Computed values

Crystal, Symmetry, System, observed, Method, Remark, Result
Ca12Bi2PSb3O3, Fmm2, -, -, DFT-PBEsol, -, density ρ 4.333 g/cm3; avg. NN distance r_NN 2.631 Å; a 6.536 Å; b-axis length 19.56 Å; c-axis length 16.11 Å; average distance between Bi and its 9 nearest neighbours 3.273 Å
HfZrSi2O8, I-4m2, -, -, DFT-r2SCAN, doubtful: it includes the strain energy of another functional's geometry, E_f -3.50 eV per atom
2H-AuAlO2, P63/mmc, "Zn substituting for Al, 1 in 8", -, DFT-PBE, -, a 2.965 Å; average distance from the dopant site to its 6 nearest neighbors 2.068 Å; relative change in volume per atom 0.984 %
B2 CoFe(110) surface, -, 11.9 Å film, -, SevenNet-0 (machine-learned potential), -, specific surface energy 1.99 J/m^2
GaAl4Sb5, Imm2, -, -, PBE+D4, -, harmonic mean of the directional hole effective masses 0.154 m_e
monoclinic ZrO2, P21/c, "(001) surface, 10.4 Å film", "ZrO2 (monoclinic, P21/c): mean surface energy = 1.9 J/m² (surface enthalpy, derived from experimental data)", PET-OMAD-S (machine-learned potential), -, specific surface energy 1.50 J/m^2
Al4C2Si(11-20) surface, R-3m, 7.1 Å film, -, DFT-r2SCAN, doubtful: it includes the strain energy of another functional's geometry, specific surface energy 1.21 J/m^2
Fe2Co, Fmmm, -, -, DFT-PBEsol, -, a 2.789 Å; b-axis length 3.967 Å; c-axis length 11.87 Å; density ρ 8.627 g/cm3; avg. NN distance r_NN 2.413 Å; shortest interatomic distance d_min 2.413 Å
icosahedral boron arsenide (B6As), -, "Te atom occupying an As lattice site (TeAs), 1 in 4", -, DFT (LDA), doubtful, total magnetic moment per cell 0.200 μ_B; maximum site-projected spin moment 0.064 μ_B
Ga5As4Sb(11-20) surface, R3m, 6.1 Å film, -, DFT-PBEsol, -, EA 4.81 eV
tetragonal FeTe, P4/nmm, "ultrathin sheet, 3 layers", -, PBE+D3(BJ), -, N(E) within ~0.2 eV of E_F 0.621 states/eV per atom; spin polarization near E_F 19.33 %; maximum site-projected spin moment 2.046 μ_B
Si3Ge2C3, Fmm2, -, -, DFT-PBE, -, calculated lowest direct bandgap 0.523 eV
tetragonal BaTiO3, P4mm, "neutral vacant Ti site (VTi), 30-atom cell", -, DFT-PBEsol, -, mean outward displacement of first-shell atoms from the defect site 0.186 Å; greatest distance moved by any host atom 0.262 Å
InGaSSe, P-6m2, "Pb atom occupying a Ga lattice site (PbGa), 12.5% Pb", -, HSEsol, -, calculated maximum gap around the Fermi energy 0.388 eV; calculated HOMO-LUMO gap 0.000 eV
Cu3Au-type Cu3Pt, -, -, a = 3.68 Å (cP4), DFT-PBE, -, a 3.728 Å
LiBiSeTe(100) surface, Pmn21, 6.7 Å film, -, DFT-r2SCAN, -, calculated E_g 0.71 eV
L12 MnNi3, Pm-3m, -, saturation moment per atom = 1.02 μB (Cu3Au type (L1_2)), revPBE, -, net spin moment 1.25 μ_B/atom
ZnSiN2, R3m, "(11-20) surface, 4.5 Å film", -, HSE06@PBE, -, VBM depth below vacuum 6.51 eV
Au3Y3Se4S2, R3, -, -, DFT-PBE, -, E_f -1.07 eV per atom
IrPd2NiGe2, P-4m2, -, -, PET-OMat-S (machine-learned potential), without LO-TO splitting, highest phonon wavenumber at q = 0 (without LO–TO splitting) 270 cm^-1
NiCuAl2(110) surface, P4/mmm, 6.2 Å film, -, DFT-PBEsol, -, N(E) within ~0.2 eV of E_F 0.425 states/eV per atom
D022 TaAl3, I4/mmm, "(100) surface, 3.9 Å film", -, DFT-PBE, -, N(E) within ~0.2 eV of E_F 1.017 states/eV per atom
HfSeTe, P3m1, "ultrathin sheet, 3 layers", -, DFT (LDA), doubtful, work function Φ 5.10 eV
Zn2Cd4Se3Te3, Cm, -, -, DFT-PBEsol, -, average volume per atom 28.9 Å^3/atom
C49 TiSi2, Cmcm, "(001) surface, 7.1 Å film", -, PET-OMAD-S (machine-learned potential), -, specific surface energy 1.86 J/m^2
W2MoSi6, C222, -, -, HSE03, -, calculated E_g 0.19 eV
Ga5AlP6, C222, "Si atom occupying a P lattice site (SiP) (next to 4 Ga), 1 in 12", -, WC, doubtful: it includes the strain energy of another functional's geometry, substitutional energy 1.77 eV
SnZnTe2, R3m, -, -, rev-vdW-DF2, -, average volume per atom 33.1 Å^3/atom
Ge4Si(100) surface, C2/m, "11.5 Å film, hydrogen-capped", -, DFT (LDA), doubtful: it includes the strain energy of another functional's geometry, surface energy referenced to the bulk and molecular H2 0.178 J/m^2
Ga2AlAs3, I-4m2, "(100) surface, 10.2 Å film", -, DFT-PBE, -, specific surface energy 0.63 J/m^2
MoW3Ge4Si4, I4mm, -, -, PET-OMat-S (machine-learned potential), -, E_f -0.14 eV per atom
wurtzite GaN, P63mc, "(10-10) surface, 11.2 Å film", "electron affinity = 4.06 eV ((10-10) face, scanning tunnelling spectroscopy in vacuum)", PBE0@PBE, -, EA 3.55 eV